Within r2SCAN+D3(BJ), TaWS2Te2 [P-6m2] is found to have a ρ_calc of 8.544 g/cm3, an avg. NN distance r_NN of 2.599 Å, a lattice constant a of 3.411 Å, a c of 13.20 Å and a mean distance d_avg of the 6 nearest atoms from the W site of 2.708 Å.

La2NiAlO6 [R-3] was studied in PBEsol, where its near-Fermi-level density of states (DOS, window half-width ≈ 0.2 eV) equals 0.294 states/eV per atom, its spin polarization around the Fermi energy equals 99.91 % and its maximum atom-resolved spin moment equals 0.791 Bohr magnetons.

Within WC, Cd3Se2Te [P3m1] (ordered P3m1 structure with 33% unlike-atom pairs) (remark: doubtful: it includes the strain energy of another functional's geometry) is found to have a formation energy from the elements of -0.48 eV atom⁻¹.

Bi2AlFeO6 [R3] (lattice parameters set to Bi2RuFeO6 values) was studied in r²SCAN, where its net magnetization equals 0.50 Bohr magnetons per atom.

Within PBEsol, Ti4TaC2N3 [R3m] is found to have a formation energy from the elements of -1.45 eV atom⁻¹.

Within MACE-MPA-0 (machine-learned potential), ordered PbGe2.5Si2.5 [P3m1] is found to have a volume of 24.6 Å^3/atom.

Within r2SCAN+rVV10, GeO [P4/nmm] (at 1.5 GPa) is found to have a calculated electronic band gap of 0.86 eV.

TiTaNb2Co8 [R3m] (-3% biaxial strain in the (0001) plane) was studied in r²SCAN, where its ε_⊥ (normal to the (0001) plane) equals 2.296 %.

In experiments on unstrained PbS (rocksalt, Fm-3m), the smallest direct gap is 0.41 eV (300 K). galena (PbS) [Fm-3m] (+2.4% uniaxial strain along [111]) was studied in PBEsol, where its calculated direct band gap equals 0.420 eV.

In experiments on unstrained IrO2 (rutile, P42/mnm), the band gap is 0 eV (metallic, no gap). Within r²SCAN, iridium oxide [P4_2/mnm] (under uniaxial strain of -1% in the [001] direction) is found to have a calculated electronic band gap of 0.00 eV.

Al6AsP2Sb3 [Cm] (under uniaxial strain of -1.6% in the [001] direction) was studied in PBE+D3(BJ), where its calculated direct band gap equals 0.359 eV.

ordered MoS1.25Se0.75 [Pm] (ordered Pm structure with 25% unlike-atom pairs) was studied in r2SCAN+rVV10 (remark: doubtful: it includes the strain energy of another functional's geometry), where its formation energy from the elements equals -0.93 eV atom⁻¹.

Sc2GaN3 [P-3m1] was studied in PBEsol, where its orientationally averaged effective hole mass (harmonic average) equals 0.683 m_0.

Measurements on In (I4/mmm) find a volume of 26.14 Å³/atom (diffraction). indium [I4_1/amd] was studied in LDA, where its volume equals 25.5 Å^3/atom.

ordered NbSSe0.5Te0.5 [P3m1] was studied in r²SCAN, where its near-Fermi-level density of states (DOS, window half-width ≈ 0.2 eV) equals 0.964 states/eV per atom.

Within PET-OMAD-S (machine-learned potential), Ta2MoLi [Fm-3m] is found to have a volume of 15.7 Å^3/atom.

dihafnium nitride [P4_2/mnm] (at p = 8 GPa) was studied in r²SCAN, where its volume strain ε_V equals -3.495 %.

Within r²SCAN, Hf2Cr3CN4 [R-3m] is found to have a ρ_calc of 9.364 g/cm3, an avg. NN distance r_NN of 2.165 Å, a lattice constant a of 3.104 Å, a c of 37.05 Å and a mean distance d_avg of the 6 nearest atoms from the Cr site of 2.138 Å.

InAl2Sb2As [Imm2] was studied in PET-OMat-S (machine-learned potential), where its lowest optical phonon frequency at Γ (imaginary shown as negative) equals 57.48 1/cm.

Within LDA, Sb2WO6 [Aea2] is found to have a longest W–neighbour distance in the first coordination sphere of 2.051 Å.

NbW3S8 [Cm] (under uniaxial strain of -2% in the [010] direction) was studied in LDA, where its near-Fermi-level density of states (DOS, window half-width ≈ 0.4 eV) equals 0.314 states/eV per atom.

Hf2SnSiO8 [P-1] (+0.5% biaxial strain in the (010) plane) was studied in PBEsol, where its volume equals 11.1 Å^3/atom.

ordered Hf0.5Zr0.5Cl4 [P2] (under biaxial strain of +1.5% in the (001) plane, other dimensions fixed) was studied in PET-OMAD-S+D3(BJ) (machine-learned potential), where its strain-induced change in total energy equals 1.377 meV atom⁻¹ and its average in-plane normal stress (+ tensile, − compressive) equals 0.535 GPa.

Within PBEsol, a free-standing 2D crystal of ordered GaSe0.5S0.5 (remark: doubtful) is found to have an E_vac − E_VBM of 6.15 eV.